Computed values

compound; space group; case; theory; remark; result; lab value
ZrTiPtSe6; R3; -; DFT (PBE); doubtful: the gap is so narrow that the bands may be inverted; me* 1.01 mₑ; -
BiVSe4; P-6m2; -; DFT-LDA; doubtful: it includes the strain energy of another functional's geometry; enthalpy of formation -0.2 eV atom⁻¹; -
PtPdNi2Ge4; Pm; (001)-plane biaxial strain: +1%; DFT (PBEsol); -; "strain energy 1.905 meV atom⁻¹; average in-plane stress (σxx + σyy)/2 (tensile > 0) 2.062 GPa"; -
PtNiSi; P63/mmc; -; DFT (PBEsol); -; enthalpy of formation -0.6 eV atom⁻¹; -
Ge5CSi10; P1; -; PET-MAD-S 1.6 (machine-learned potential); -; bulk modulus 90 GPa; -
lead sesquioxide; P21/c; -; MACE-MPA-0 (machine-learned potential); -; enthalpy of formation -1.1 eV atom⁻¹; formation enthalpy -491.7 kJ/mol (298 K)
Fe2Mo; P63/mmc; +3% biaxial strain in the (10-10) plane, other dimensions held; EAM (force field); -; "strain energy 34.77 meV atom⁻¹; average in-plane stress (σxx + σyy)/2 (tensile > 0) 13.55 GPa"; -
Ni2Ag3Cu2Ga; Pmmm; (001)-plane biaxial strain: -2%; PET-OMat-S (machine-learned potential); -; "strain energy 3.367 meV atom⁻¹; average in-plane stress (σxx + σyy)/2 (tensile > 0) -2.086 GPa"; -
PtCoNiPdSi8; R3m; -; PET-OMat-S (machine-learned potential); -; bulk modulus 145 GPa; -
AlIn2GaO6; R3; at the lattice parameters of ScIn2GaO6; DFT (PBE); without LO-TO splitting; ω_max(Γ) 563 1/cm; -
WRuO4; Cmmm; -2.4% biaxial strain in the (001) plane; PET-MAD-S 1.6 (machine-learned potential); -; "strain energy 11.78 meV atom⁻¹; average in-plane stress (σxx + σyy)/2 (tensile > 0) -6.199 GPa"; -
GST; Cm; (100)-plane biaxial strain: +3.6%; HSE03; -; calculated band gap Eg 0.0 eV; unstrained Ge2Sb2Te5 (amorphous): optical gap 0.7 eV (approximate)
Rb2AgPO4; P21/m; pressure: 6 GPa; DFT (r2SCAN); -; calculated band gap Eg 3.1 eV; -
Hf2P3I3; Pm; (001)-plane biaxial strain: +1.6%; DFT-LDA; -; DOS within ~0.2 eV of EF 0.177 states/eV per atom; -
HfVN2; P4/mmm; -3.6% uniaxial strain along [100], other dimensions held; DFT-LDA; not the ground state; "DOS within ~0.2 eV of EF 0.743 states/eV per atom; mean Fermi velocity ⟨vF⟩ 4.322 10⁵ m/s; max. atomic spin moment ms 0.000 Bohr magnetons"; -
CsCl-type osmium monosilicide; -; sheared by +4.5% between the [110] and [001] axes; DFT (PBE); -; calculated band gap Eg 0.0 eV; unstrained OsSi (cubic, P213): band gap 0.34 eV
CuAu-ordered Ga2PAs; -; -; DFT (PBEsol); doubtful; "one-third of the trace of the high-frequency dielectric tensor 12.17; zero-frequency electronic refractive index (directional average) 3.489"; -
Li2MnV2O7; Cmcm; -; DFT (r2SCAN); -; max. atomic spin moment ms 4.490 Bohr magnetons; -
germanium selenide; -; sheet; DFT (PBE); -; ionization potential (IP) 4.5 eV; -
hafnium disulfide; -; sheet, +0.75% equibiaxial in-plane strain; MS2; -; EA 5.1 eV; -
AlGa3N4; Pm; -; PET-MAD-S 1.6 (machine-learned potential); -; average volume per atom 11 A^3/atom; -
cubic BaSnO3; Pm-3m; -; DFT (r2SCAN); doubtful: the pseudopotential, basis or grid may have caused an error; average volume per atom 14 A^3/atom; volume 13.87 Å³/atom (diffraction)
Cu3Au-type TaIr3; -; -; PET-OMat-S (machine-learned potential); -; average volume per atom 15 A^3/atom; volume 14.67 Å³/atom (diffraction)
AlCu; P4/mmm; (110)-plane biaxial strain: +1%; DFT (r2SCAN); without LO-TO splitting; ω_max(Γ) 261 1/cm; -